Calculated properties

Mg2TiO4 (space group C2/m); PBEsol; V/N: 11.6 Å³/atom
strontium copper phosphide SrCuP (space group P-6m2, hexagonal); PBEsol (remark: without LO-TO splitting); maximum zone-center phonon frequency (no LO-TO splitting): 277 1/cm
ordered In0.5Ga0.5N (space group Pmc21, orthorhombic); HSEsol; calculated Eg^dir: 1.565 eV; vs experiment: In0.5Ga0.5N (alloy, wurtzite, P63mc): band gap 1.75 eV (film, 295 K, optical absorption)
intermetallic BaRh2Ga3 (space group P6/mmm, hexagonal); LDA; near-Fermi-level density of states (DOS, window half-width ≈ 0.2 eV): 0.720 states/eV per atom
KCs2BP2 (space group I4/mmm); PBEsol (remark: doubtful); mean electronic dielectric constant ε∞: 4.893; long-wavelength refractive index n∞ averaged over polarisation directions: 2.212
InGaSTe (space group P-3m1, trigonal), biaxial ε∥ = -0.5%, (0001) plane; BEEF-vdW (remark: without LO-TO splitting); maximum zone-center phonon frequency (no LO-TO splitting): 260 1/cm
intermetallic Ti4Zn (space group I4/mmm, tetragonal), biaxial ε∥ = +2.4%, (100) plane; AM05; near-Fermi-level density of states (DOS, window half-width ≈ 0.2 eV): 1.187 states/eV per atom; energy relative to the unstrained structure: 10.66 meV atom⁻¹; average of the two in-plane principal stresses (tension taken as positive): 4.448 GPa
gadolinium nickel arsenide GdNiAs (space group P63/mmc, hexagonal); r²SCAN; magnetization M: 2.40 μB per atom
B-V2O5; r²SCAN; shortest O nearest-neighbour distance: 1.627 Å; longest O bond length in the first coordination shell: 1.784 Å
Si5CGe4 (space group I-4m2, tetragonal), +1.2% shear deformation between [110] and [001]; LDA; near-Fermi-level density of states (DOS, window half-width ≈ 0.2 eV): 0.067 states/eV per atom
intermetallic WFeIrRh (space group I-4m2, tetragonal); r²SCAN; near-Fermi-level density of states (DOS, window half-width ≈ 0.2 eV): 0.533 states/eV per atom; ⟨vF⟩: 5.213 10⁵ m/s; spin polarisation of the electronic states near the Fermi level: -23.09 %; largest single-site spin moment (m_max): 2.934 Bohr magnetons
H5NBr2 (space group Imm2, orthorhombic); HSE06+D3; longest Br bond length in the first coordination shell: 2.054 Å
intermetallic Zr2CuPdAl2 (space group C2/m, monoclinic); PBEsol (remark: doubtful: two programs disagree under PBEsol); near-Fermi-level density of states (DOS, window half-width ≈ 0.2 eV): 1.054 states/eV per atom; largest single-site spin moment (m_max): 0.274 Bohr magnetons
MoRu2Co (space group P4/mmm); r²SCAN; formation energy from the elements: 0.07 eV atom⁻¹
barium calcium gold antimonide BaCaAuSb (space group F-43m, cubic); WC (remark: without LO-TO splitting); maximum zone-center phonon frequency (no LO-TO splitting): 132 1/cm
BeZnTeSe (space group Cc, monoclinic); PET-MAD-S 1.6 (machine-learned potential); incompressibility: 58 GPa
intermetallic La2AgPt5Al4 (space group Cmmm, orthorhombic); r²SCAN; calculated band gap Eg: 0.00 eV
ScNi2Pb (space group Fm-3m); SevenNet-l3i5 (machine-learned potential); modulus of rigidity (Hill average): 32.33 GPa; VRH-averaged elastic modulus E: 87.48 GPa; elastic constant C11: 118.6 GPa; elastic constant C12: 89.52 GPa; elastic constant C44: 54.71 GPa; Poisson's ratio (Voigt–Reuss–Hill average): 0.353
CaClI (space group C2/m, monoclinic), uniaxial strain ε = +1.5% along [001]; PBEsol+D3; min. optical phonon freq. at Γ (imag. as negative): 34.29 1/cm
YVIr2Al (space group I-4m2); AM05; near-Fermi-level density of states (DOS, window half-width ≈ 0.2 eV): 1.112 states/eV per atom
intermetallic CuPt2NiAl4 (space group Cmmm, orthorhombic); r²SCAN; ρ_calc: 9.626 g/cm³; average nearest-neighbor distance: 2.549 Å; unit cell dimension a: 6.048 Å; lattice parameter b: 11.85 Å; unit cell dimension c: 2.987 Å; Cu-site bond length averaged over the 14 nearest neighbours: 2.747 Å
Hf2ZrTiN4 (space group P4mm); r²SCAN+SOC; near-Fermi-level density of states (DOS, window half-width ≈ 0.2 eV): 0.344 states/eV per atom
magnesium tin bromide MgSnBr6 (space group R-3, rhombohedral), biaxial ε∥ = +1.5%, (0001) plane; PBEsol; min. optical phonon freq. at Γ (imag. as negative): 47.14 1/cm
silver indium telluride AgInTe2 (space group R3m, rhombohedral); PET-OMAD-S (machine-learned potential); formation energy from the elements: -0.16 eV atom⁻¹; vs experiment: AgInTe2 (I-42d): formation enthalpy -123 kJ/mol